monoclinic AuSbS₂ (C2/m, No. 12), at 2 GPa by PBE (remark: doubtful) -> average Fermi velocity 8.191 10⁵ m/s
monoclinic Ge₂As₂STe₄ (Cm, No. 8) by r²SCAN (remark: doubtful: the result may have an error that comes from the set-up or the analysis) -> avg. 1NN shell distance (As site) 2.916 Å
trigonal ordered Cd₀.₂₅Zn₀.₇₅Te (P3m1, No. 156), +2.4% biaxial strain in the (0001) plane by PBEsol -> CBM effective mass 0.08 m_0
Ba2InNbO6 (P4/mmm), +3% biaxial strain in the (001) plane by r²SCAN -> mh* (harmonic average over directions) 0.685 m_0
monoclinic protactinium(V) oxybromide (C2/m, No. 12), +3.6% shear strain between [100] and [010] by LAK (remark: doubtful) -> mh* (harmonic average over directions) 2.108 m_0
hexagonal ordered ScGa₀.₅Al₀.₅O₃ (P6̄m2, No. 187), -2% biaxial strain in the (0001) plane by r²SCAN -> calculated energy band gap 4.11 eV
tetragonal dihydrogen sulfide (P4₂nm, No. 102) by GLLB-SC -> calculated energy band gap 7.65 eV
CrMoCN (P3m1), -2% biaxial strain in the (0001) plane by PBEsol -> net magnetic moment μ 0.20 Bohr magnetons per atom
rhombohedral gallium monophosphide (R3̄m, No. 166) by r²SCAN -> ΔE relative to the ZB phase 149.9 meV/atom
L11 PtPd (R-3m), -2% biaxial strain in the (0001) plane by EAM (force field) -> volume per atom 14.5 A^3/atom
ZnGeO2 (P4mm), at 1 GPa by r2SCAN+rVV10 (remark: doubtful) -> CBM effective mass 0.56 m_0
monoclinic ordered Zr₀.₅Ti₀.₅GeSi (P2, No. 3), +1% biaxial strain in the (001) plane by PBE -> mean density of states in a window of roughly ±0.4 eV centred on EF 0.383 states/eV per atom, elastic strain energy 2.377 meV/atom, mean in-plane stress (negative in compression) 2.393 GPa
hexagonal Zr₄Al₃ (P6/mmm, No. 191), -2.4% biaxial strain in the (0001) plane by CHGNet 0.3.0 (machine-learned potential) -> volume per atom 19.4 A^3/atom
PdNiSi2 (Pmn21), -3% biaxial strain in the (100) plane, other dimensions held by vdW-DF-C09 -> mean density of states in a window of roughly ±0.2 eV centred on EF 0.232 states/eV per atom
orthorhombic Ga₆AlSb₇ (Imm2, No. 44), at 6 GPa by r²SCAN -> distance from aluminum to the furthest atom in its first coordination sphere 2.597 Å, relative volume variation -8.613 %
tetragonal Na₃V₆N₁₁ (P4bm, No. 100), -1% uniaxial strain along [100] by PBE0 -> calculated energy band gap 2.40 eV
SnSb (P4/mmm), -0.75% uniaxial strain along [110] by PBE -> volume per atom 29.6 A^3/atom; vs experimental value: unstrained SnSb (Fm-3m): volume 28.79 Å³/atom (diffraction)
rutile-type CaBr2 (P42/mnm) by r²SCAN (remark: without LO-TO splitting) -> top zone-centre optical mode 209 cm⁻¹
α-quartz silicon(IV) oxide (P3₂21, No. 154), -1% biaxial strain in the (0001) plane by non-SCC DFTB (tight binding) -> lowest zone-centre optic mode frequency (negative when imaginary) 115.9 cm⁻¹
orthorhombic In₂AlAsSb₂ (Imm2, No. 44), -4.5% biaxial strain in the (001) plane, other dimensions held by SevenNet-0 (machine-learned potential) (remark: without LO-TO splitting) -> top zone-centre optical mode 320 cm⁻¹
trigonal VMoAs₂ (P3m1, No. 156) by PET-OMat-S (machine-learned potential) -> C44 153.4 GPa, Poisson's ratio from the Hill-averaged bulk and shear moduli 0.242, polycrystalline longitudinal sound velocity 6.013 km s⁻¹, polycrystalline shear wave velocity 3.509 km s⁻¹, Debye temperature ΘD from the average sound velocity 461.5 K
Na2O (Fm-3m), +2.4% uniaxial strain along [111], other dimensions held by PET-OMat-S+D3(BJ) (machine-learned potential) -> elastic strain energy 1.985 meV/atom, longitudinal stress in uniaxial tension (+) or compression (−) 1.905 GPa
Al2O3 (R3m), -2% biaxial strain in the (0001) plane by PET-OMAD-S (machine-learned potential) -> elastic strain energy 13.99 meV/atom, mean in-plane stress (negative in compression) -12.77 GPa
tetragonal TaSbV₂O₁₀ (P4, No. 75), +1.6% biaxial strain in the (001) plane, other dimensions held by RPBE -> CBM effective mass 1.17 m_0